DFT results

HfTi2MoN4 [P3m1]
functional: MACE-MPA-0 (machine-learned potential)
volume: 10.2 Å³/atom

SrMg2In2 [I4/mmm]
functional: PBEsol
volume: 27.7 Å³/atom

Hf3ZrGe4 [Cm]
functional: PET-OMAD-S (machine-learned potential)
volume: 18.0 Å³/atom

SrCO3 [R32]
functional: PET-OMat-S (machine-learned potential)
volume: 14.9 Å³/atom
expt.: SrCO3 (Pnma): volume 12.95 Å³/atom (diffraction)

MoBr6 [P-31m]
functional: r2SCAN+D3(BJ)
volume: 28.9 Å³/atom

NbCo5 [Cmmm]
functional: PBEsol
volume: 11.3 Å³/atom

TaMo2 [Fd-3m]
functional: TPSS
volume: 17.0 Å³/atom

CdHgSe2 [I-42d]
functional: PBEsol
volume: 28.6 Å³/atom

PdPt5 [C2/m]
functional: LDA
volume: 14.6 Å³/atom

Mg2CdZnS4 [R3m]
functional: PBEsol
volume: 22.2 Å³/atom

Mg5S2Te3 [I-4m2]
functional: SCAN+rVV10
volume: 28.4 Å³/atom

KNa2TlBrCl3 [Pm], (001)-plane biaxial strain: -3%
functional: CAM-B3LYP
volume: 27.7 Å³/atom